We ran r2SCAN on Sr3Er2O5Cl2 (space group I4/mmm) and found that its atomic volume is 18.4 Å3/atom.

We ran r²SCAN+rVV10 on Mg2Cd3Se5 (space group Cmc21) and found that its atomic volume is 27.4 Å3/atom.

When tetragonal Ruddlesden-Popper Hf₂Sr₃O₇ is calculated with HSE06, the atomic volume is 14.7 Å3/atom.

We ran r²SCAN0 on Hf₄BeSr₂₃O₃₂ (space group Cm, no. 8) and found that its atomic volume is 17.1 Å3/atom.

We ran r2SCAN on ReTa₂SeS₅ (space group Cm, no. 8) and found that its atomic volume is 20.1 Å3/atom.

We ran r²SCAN+rVV10 on Sr-hardystonite (strontium zinc silicate) and found that its atomic volume is 13.6 Å3/atom.

We ran optB86b-vdW on silicon monosulfide (space group Cmc2₁, no. 36) and found that its atomic volume is 22.1 Å3/atom.

We ran r²SCAN+rVV10 on Nb₆Ca₄O₁₉ (space group I23, no. 197) and found that its atomic volume is 13.4 Å3/atom.

We ran r²SCAN+rVV10 on KBa3LaIn4Bi5 (space group Pc) and found that its atomic volume is 35.0 Å3/atom.

We ran HSE06 on Cr₂BaO₄ (space group Pmmn, no. 59) and found that its atomic volume is 13.4 Å3/atom. Measurements on it find a volume of 13.37 Å³/atom (diffraction).

We ran r2SCAN on SnTa₁₆C₈As₇ (space group P6̄m2, no. 187) and found that its atomic volume is 14.4 Å3/atom.

When MgMnN2 (space group R-3m) is calculated with r²SCAN+rVV10, the atomic volume is 9.0 Å3/atom.